r²SCAN+rVV10 run on rhombohedral Rb4CdCl6 (R-3c) finished: atomic volume = 30.9 A^3/atom [experiment: volume = 31.61 Å³/atom (diffraction)]
r2SCAN run on orthorhombic TaNb2Pd(010) surface (Cmmm) finished: γ_surf = 2.28 J/m2
the study of a defect (r²SCAN, against HSE06's band edges) run on monoclinic Y4C7 (P21/c), Zn interstitial defect (Zn_i) finished: energy of formation of the defect with the Fermi energy at the gap centre, in the growth limit that favours it = 1.85 eV, formation energy of the interstitial with the Fermi level at midgap, referenced to the pure element = 1.67 eV
r2SCAN run on orthorhombic Mg2Au (Pnma) finished: ΔEf = -0.52 eV/atom
r2SCAN run on cubic VFeSb (F-43m) finished: atomic volume = 16.7 A^3/atom
r²SCAN+rVV10 run on monoclinic ZrMo2O8 (zirconium(IV) molybdate) (C2/m), (001) slab finished: γ_surf = 0.29 J/m2
the study of adsorption in the RPA (on RPBE's orbitals and structures) run on L12 LuAl3(111) surface finished: RPA energy of CO bound to a single surface atom minus that at its lowest-energy other site = -0.51 eV
r2SCAN run on orthorhombic Al2Se2S (Imm2) finished: D_calc = 3.32 g/cm3, E_compound − E_competing phases = 9 meV per atom, cohesive energy per atom = 4.12 eV/atom
r²SCAN+rVV10 run on orthorhombic Sc4Bi3Te (Cmmm), O interstitial defect (O_i) finished: volume change on inserting one O atom = 8.5 Å3, change in the cell's net magnetic moment due to a single oxygen interstitial = 0.00 Bohr magnetons
r2SCAN run on monoclinic RbZnPO4 (rubidium zinc phosphate) (P21), (100) slab finished: γ_surf = 0.47 J/m2
r²SCAN+rVV10 run on RaAu2Bi4 (P42/mnm) finished: compression modulus = 58 GPa
G0W0 from r²SCAN run on monoclinic LuBiO4 (P2/c), start: r²SCAN finished: G0W0-corrected r2SCAN minimum direct band gap = 2.10 eV, energy of the minimum direct gap above Eg in r²SCAN-based G₀W₀ = 0.05 eV